DFT results

Within PBE+D3(BJ), β-quartz silicon(IV) oxide is found to have a computed lowest direct band-gap energy E_dir of 6.950 eV. In experiments on SiO2 (P42/mnm), the optical gap is 8.75 eV (single crystal, 290 K, optical absorption threshold). orthorhombic calcium dihydride (+4.5% [001]/[100] shear strain) was studied in PBE0@PBE, where its computed lowest direct band-gap energy E_dir equals 5.644 eV. InAl3P2As2 in #6 (biaxially strained by +0.8% in the (001) plane) was studied in MS2, where its computed lowest direct band-gap energy E_dir equals 1.482 eV. Within r²SCAN, In2Al2As2SbP in #6 (biaxially strained by -2% in the (100) plane) is found to have a computed lowest direct band-gap energy E_dir of 0.750 eV.